ordered InGa0.5Al0.5S3 [No. 146] by GGA-PBE -> calculated band gap 0.97 eV
Na2TaNbO6 [P4/mmm] by r²SCAN (remark: doubtful) -> hole mass (harmonic mean over directions) 1.602 m_e
ordered Ge0.25Si0.75O2 [No. 156] by DFT-LDA -> calculated smallest direct gap 5.473 eV
sidorenkite (Na3MnCPO7), uniaxially strained by -1% along [001] by PBE+U -> largest spin moment on one atom 4.636 μB
monoclinic AlNbO4 [C2/m], +4.5% biaxial strain in the (100) plane, other dimensions held by optB86b-vdW -> calculated band gap 3.41 eV
Y2Sc3N5 [C2/m], +0.8% uniaxial strain along [100] by GGA-PBEsol -> energy relative to the unstrained cell 0.811 meV/atom, uniaxial stress, positive in tension 2.762 GPa
ScGaAl2P4 [P4/mmm], +3% biaxial strain in the (001) plane by MACE-MPA-0 (machine-learned potential) -> volume 17.8 Å³ per atom
cubic SrHfO3 [Pm-3m] by GGA-PBE (remark: doubtful: it includes the strain energy of another functional's geometry) -> energy relative to the P4/mbm structure 18.43 meV/atom
ZrNb2TaSi8 [No. 21], +1.2% (001) biaxial strain by r²SCAN -> longest distance from Zr to its first shell of neighbours 3.306 Å, strain normal to the (001) plane -0.608 %
B2 ZrRu [No. 221], at 20 GPa by revPBE -> density of states within about 0.2 eV of the Fermi level 0.292 states/eV per atom, mean Fermi velocity 6.803 10⁵ m/s
Li2WO4 (lithium tungsten oxide) [No. 227], +1.2% (001) biaxial strain by GGA-PBEsol -> energy relative to the unstrained cell 0.700 meV/atom, mean in-plane stress, positive in tension 1.138 GPa
GaAlS3 [No. 8] by PBE+D3(BJ) (remark: doubtful: it includes the strain energy of another functional's geometry) -> formation energy -0.95 eV per atom
PdNi [No. 187] by AM05 -> volume 12.7 Å³ per atom
Co4InTl [No. 187], at 4 GPa by GGA-PBE -> density of states within about 0.2 eV of the Fermi level 1.723 states/eV per atom, spin polarisation near the Fermi level -67.49 %, largest spin moment on one atom 1.424 μB
ScTaO4 (scandium tantalate) [No. 115] by GGA-PBE -> volume 10.8 Å³ per atom
ordered Cd0.5Zn0.5P2 [No. 22] by vdW-DF-cx -> formation energy -0.09 eV per atom
CaMgTi2O6 [Imm2] by rigid-ion Morse (force field) -> bulk modulus 186 GPa
Ge3C [No. 115] by PET-OMAD-S (machine-learned potential) -> elastic constant C44 77.39 GPa, Poisson's ratio (Hill average) 0.266, Vickers hardness (empirical estimate) 8.625 GPa, longitudinal speed of sound in a polycrystal 5.618 km/s, transverse speed of sound in a polycrystal 3.171 km/s, elastic Debye temperature 410.0 K
TaNbN2 [Imm2], +1% uniaxial strain along [001] by MACE-MPA-0 (machine-learned potential) -> energy relative to the unstrained cell 1.758 meV/atom, uniaxial stress, positive in tension 5.134 GPa
ordered Zn2Ge0.5Si0.5O4 [No. 82], uniaxially strained by +1% along [110] by rigid-ion Morse (force field) -> volume 11.7 Å³ per atom
rock-salt cerium mononitride by SevenNet-l3i5 (machine-learned potential) (remark: without LO-TO splitting) -> highest zone-center phonon frequency 189 cm⁻¹
LuSiGeNbO8 [I-4m2] by DFT-LDA (remark: doubtful) -> formation energy -2.97 eV per atom
Rh3Pd2Ni2 [No. 160] by MACE-MPA-0 (machine-learned potential) -> lowest optical phonon at the zone centre (negative if imaginary) 54.61 cm⁻¹
trigonal potassium fluorogermanate, using the K2IrF6 cell parameters by GGA-PBEsol (remark: without LO-TO splitting) -> highest zone-center phonon frequency 577 cm⁻¹ [lab value: unstrained K2GeF6 (P-3m1): highest zone-centre phonon 630 cm⁻¹ (powder, Raman)]
AuSn3 [No. 221] by GGA-PBE -> density 9.167 g/cm³, mean distance to the nearest neighbour 3.284 Å, lattice constant a 4.644 Å, mean distance from the Sn site to its 12 nearest neighbours 3.284 Å
IrPd3Si4 [No. 6], using the IrNi3Si4 cell parameters by GGA-PBE -> calculated band gap 0.00 eV
Janus SnSSe, uniaxially strained by +3.6% along [11-20] by PBE+D3(BJ) -> lowest optical phonon at the zone centre (negative if imaginary) 136.7 cm⁻¹
ordered Ir2Ge0.5Si0.5 [No. 187] by r²SCAN (remark: doubtful: it includes the strain energy of another functional's geometry) -> formation energy -0.13 eV per atom
CaZrO2I2 [P4mm], at 2 GPa by HSE06@PBE -> calculated band gap 2.15 eV
Cs4TiGeCl12 [R-3m] by SevenNet-0 (machine-learned potential) -> bulk modulus 9 GPa
ordered Si0.25Ge0.75 [No. 115] by GFN1-xTB (tight binding) -> volume 23.7 Å³ per atom
InGaS2, sheet, on the lattice of InGaSe2 by HSE -> calculated band gap 1.85 eV